Calculated properties

Th2SbN2 (space group #139), -3% isotropic strain within the (001) plane; r2SCAN (remark: without LO-TO splitting); highest phonon wavenumber at q = 0 (without LO–TO splitting) 598 cm-1
3C-SiC, -3% isotropic strain within the (001) plane; SCAN (remark: without LO-TO splitting); highest phonon wavenumber at q = 0 (without LO–TO splitting) 836 cm-1 [experiment: unstrained SiC (3C (zinc blende), F-43m): highest zone-centre phonon = 797.5 cm⁻¹ (292 K, FTIR reflectance)]
Nb3CN2 (space group #164); PET-MAD-S 1.6 (machine-learned potential) (remark: without LO-TO splitting); highest phonon wavenumber at q = 0 (without LO–TO splitting) 598 cm-1
WSO6 (space group #123); MACE-MPA-0 (machine-learned potential) (remark: without LO-TO splitting); highest phonon wavenumber at q = 0 (without LO–TO splitting) 800 cm-1
lead zirconium oxide PbZrO3 (space group #38); PBE (remark: without LO-TO splitting); highest phonon wavenumber at q = 0 (without LO–TO splitting) 531 cm-1
paraelectric LiTaO3; SevenNet-0 (machine-learned potential) (remark: without LO-TO splitting); highest phonon wavenumber at q = 0 (without LO–TO splitting) 870 cm-1
In2TeSe (space group #160); revPBE+D3(BJ) (remark: without LO-TO splitting); highest phonon wavenumber at q = 0 (without LO–TO splitting) 211 cm-1
CuPt-ordered InGaP2 (space group #160), under 1 GPa; PBEsol (remark: without LO-TO splitting); highest phonon wavenumber at q = 0 (without LO–TO splitting) 358 cm-1 [experiment: InGaP2 (alloy, F-43m) at ambient pressure: highest zone-centre phonon = 372 cm⁻¹ (infrared transmission)]
orthorhombic perovskite RbNbO3; PBEsol (remark: without LO-TO splitting); highest phonon wavenumber at q = 0 (without LO–TO splitting) 594 cm-1
lithium strontium tin sulfide Li2SrSnS4 (space group #121); PBEsol (remark: without LO-TO splitting); highest phonon wavenumber at q = 0 (without LO–TO splitting) 372 cm-1
Pb2TiSiO6 (space group #225); MACE-MPA-0 (machine-learned potential) (remark: without LO-TO splitting); highest phonon wavenumber at q = 0 (without LO–TO splitting) 726 cm-1
TiW intermetallic (space group #65), +2% isotropic strain within the (001) plane; PET-OMat-S (machine-learned potential) (remark: without LO-TO splitting); highest phonon wavenumber at q = 0 (without LO–TO splitting) 215 cm-1
gallium ruthenium carbide GaRu3C (space group #221); PBE (remark: without LO-TO splitting); highest phonon wavenumber at q = 0 (without LO–TO splitting) 529 cm-1
1T-HfSe2 (space group P-3m1), -1.6% uniaxial strain along [11-20]; PBE+D3(BJ) (remark: without LO-TO splitting); highest phonon wavenumber at q = 0 (without LO–TO splitting) 222 cm-1
scandium aluminum antimonide ScAl2Sb3 (space group #187); MACE-MPA-0 (machine-learned potential) (remark: without LO-TO splitting); highest phonon wavenumber at q = 0 (without LO–TO splitting) 239 cm-1
Sn2PbSeTe2 (space group #156); LDA (remark: without LO-TO splitting); highest phonon wavenumber at q = 0 (without LO–TO splitting) 145 cm-1
WSTe (space group #187), -2.4% isotropic strain within the (0001) plane; PBE+D3(BJ) (remark: without LO-TO splitting); highest phonon wavenumber at q = 0 (without LO–TO splitting) 417 cm-1
InGa3Te2Se2 (space group P3m1), -0.8% biaxial strain in the (0001) plane; PBE+D3(BJ) (remark: without LO-TO splitting); highest phonon wavenumber at q = 0 (without LO–TO splitting) 291 cm-1
barium selenide BaSe (space group #225), at the lattice parameters of SrSe; PBE (remark: without LO-TO splitting); highest phonon wavenumber at q = 0 (without LO–TO splitting) 139 cm-1 [experiment: unstrained BaSe (Fm-3m): highest zone-centre phonon = 100 cm⁻¹ (infrared reflection TO mode)]
potassium gold sulfide KAuS (space group #63), -2.4% [001] uniaxial strain, lateral dimensions fixed; PBEsol (remark: without LO-TO splitting); highest phonon wavenumber at q = 0 (without LO–TO splitting) 334 cm-1
Zr2Nb3C2N3 (space group #160); PET-OMat-S (machine-learned potential) (remark: without LO-TO splitting); highest phonon wavenumber at q = 0 (without LO–TO splitting) 642 cm-1
Sn2Ge3SiN8 (space group #8), +0.5% isotropic strain within the (001) plane; PBEsol (remark: without LO-TO splitting); highest phonon wavenumber at q = 0 (without LO–TO splitting) 852 cm-1
sodium tantalum niobium oxide Na2TaNbO6 (space group #38); MACE-MPA-0 (machine-learned potential) (remark: without LO-TO splitting); highest phonon wavenumber at q = 0 (without LO–TO splitting) 883 cm-1
hafnium titanium oxide HfTi3O8 (space group #21); PBEsol (remark: without LO-TO splitting); highest phonon wavenumber at q = 0 (without LO–TO splitting) 828 cm-1
TaNbGa6 (space group P4/mmm); PET-OMat-S (machine-learned potential) (remark: without LO-TO splitting); highest phonon wavenumber at q = 0 (without LO–TO splitting) 239 cm-1
lithium niobite (LiNbO2), -0.5% isotropic strain within the (0001) plane; PBE (remark: without LO-TO splitting); highest phonon wavenumber at q = 0 (without LO–TO splitting) 692 cm-1
Tl2FBr (space group #123); SevenNet-0 (machine-learned potential) (remark: without LO-TO splitting); highest phonon wavenumber at q = 0 (without LO–TO splitting) 89 cm-1
Ge5Sn7 (space group Pmm2); PET-OMAD-S (machine-learned potential) (remark: without LO-TO splitting); highest phonon wavenumber at q = 0 (without LO–TO splitting) 228 cm-1
rutile (TiO2); PBEsol (remark: without LO-TO splitting); highest phonon wavenumber at q = 0 (without LO–TO splitting) 794 cm-1 [experiment: highest zone-centre phonon = 826 cm⁻¹ (rutile, Raman)]
AlB2-type HfB2 (space group P6/mmm), -1.5% uniaxial strain along [0001]; r2SCAN (remark: without LO-TO splitting); highest phonon wavenumber at q = 0 (without LO–TO splitting) 805 cm-1
CdZnSnO4 (space group Pmc21); MACE-MPA-0+D3(BJ) (machine-learned potential) (remark: doubtful: it relaxed to a cell whose proportions differ from the given one's by over 8%; without LO-TO splitting); highest phonon wavenumber at q = 0 (without LO–TO splitting) 629 cm-1
BC8 Si, -1% isotropic strain within the (001) plane; PET-OMAD-S (machine-learned potential) (remark: without LO-TO splitting); highest phonon wavenumber at q = 0 (without LO–TO splitting) 474 cm-1 [experiment: unstrained Si (diamond cubic, Fd-3m): highest zone-centre phonon = 520 cm⁻¹ (single crystal, micro-Raman)]